* NiPtSi₂ in Pmn2₁, #31: LDA unit-cell edge length a 3.468 angstrom, unit-cell parameter b 5.307 angstrom, cell length c 5.725 angstrom, density 9.769 g/cm³, mean distance to the closest neighbouring atom 2.326 angstrom, average distance from Si to its 8 nearest neighbors 2.495 angstrom
* Co₃V in I4/mmm, #139: PBEsol unit-cell edge length a 3.473 angstrom, cell length c 7.010 angstrom, density 8.944 g/cm³, mean distance to the closest neighbouring atom 2.456 angstrom, average distance from V to its 12 nearest neighbors 2.463 angstrom
* W₂SiGe in Pmm2, #25: PBE unit-cell edge length a 3.177 angstrom, unit-cell parameter b 3.562 angstrom, cell length c 5.519 angstrom, density 12.45 g/cm³, mean distance to the closest neighbouring atom 2.544 angstrom, average distance from W to its 6 nearest neighbors 2.559 angstrom
* TiSSe, sheet: PBE+D3(BJ) unit-cell edge length a 3.425 angstrom, mean distance to the closest neighbouring atom 2.456 angstrom, vertical distance between the top and bottom atoms 2.998 angstrom
* MoSTe, sheet: PBE+D3(BJ) unit-cell edge length a 3.321 angstrom, mean distance to the closest neighbouring atom 2.517 angstrom, vertical distance between the top and bottom atoms 3.389 angstrom
* MoSeTe, sheet: rev-vdW-DF2 unit-cell edge length a 3.417 angstrom, mean distance to the closest neighbouring atom 2.605 angstrom, vertical distance between the top and bottom atoms 3.483 angstrom
* In₂ScYN₄ in Cm, #8: r2SCAN unit-cell edge length a 11.00 angstrom, unit-cell parameter b 3.328 angstrom, cell length c 5.710 angstrom, density 6.757 g/cm³, mean distance to the closest neighbouring atom 2.296 angstrom, angle between the a and c axes of the conventional cell 99.33 deg
* GeBi2Te4, sheet, two layers, parallel, Te over a deeper Te: rev-vdW-DF2 unit-cell edge length a 4.328 angstrom, mean distance to the closest neighbouring atom 3.035 angstrom, vertical distance between the top and bottom atoms 25.31 angstrom, distance between the centres of the two layers 14.05 angstrom
* zirconium chloride (ZrCl₄) in P2/c, #13: PBE+D3(BJ) unit-cell edge length a 6.326 angstrom, unit-cell parameter b 7.407 angstrom, cell length c 6.208 angstrom, density 2.808 g/cm³, mean distance to the closest neighbouring atom 2.395 angstrom, angle between the a and c axes of the conventional cell 108.7 deg; vs experiment: a = 6.361, b = 7.407, c = 6.256 Å (X-ray diffraction, on the paper's own axes), density 2.803 g/cm³ (monoclinic, 288 K)
* WSeTe, 2D sheet: rVV10 unit-cell edge length a 3.469 angstrom, mean distance to the closest neighbouring atom 2.644 angstrom, vertical distance between the top and bottom atoms 3.532 angstrom
* dithallium oxide (Tl₂O), 2D sheet: r2SCAN unit-cell edge length a 3.523 angstrom, mean distance to the closest neighbouring atom 2.540 angstrom, vertical distance between the top and bottom atoms 3.042 angstrom
* PtSSe, 2D sheet, bilayer, one layer rotated by 180°, Se directly above Pt: PBE+D3(BJ) unit-cell edge length a 3.630 angstrom, mean distance to the closest neighbouring atom 2.444 angstrom, vertical distance between the top and bottom atoms 7.796 angstrom, distance between the centres of the two layers 5.236 angstrom
* CdZnO₂ in Cm, #8: PBE unit-cell edge length a 12.59 angstrom, unit-cell parameter b 3.452 angstrom, cell length c 6.066 angstrom, density 5.977 g/cm³, mean distance to the closest neighbouring atom 2.057 angstrom, angle between the a and c axes of the conventional cell 117.8 deg
* chalcopyrite AlGaN₂: PBE unit-cell edge length a 4.475 angstrom, cell length c 8.958 angstrom, density 4.618 g/cm³, mean distance to the closest neighbouring atom 1.921 angstrom, average distance from Ga to its 4 nearest neighbors 1.974 angstrom
* C, sheet, two layers, parallel, C over C: rev-vdW-DF2 unit-cell edge length a 2.468 angstrom, mean distance to the closest neighbouring atom 1.425 angstrom, vertical distance between the top and bottom atoms 3.574 angstrom, distance between the centres of the two layers 3.574 angstrom
* zirconium(IV) telluride (ZrTe₂), 2D sheet, 2L, parallel, top-layer Te over bottom-layer Zr: PBE+D3(BJ) unit-cell edge length a 3.881 angstrom, mean distance to the closest neighbouring atom 2.894 angstrom, vertical distance between the top and bottom atoms 10.56 angstrom, distance between the centres of the two layers 6.888 angstrom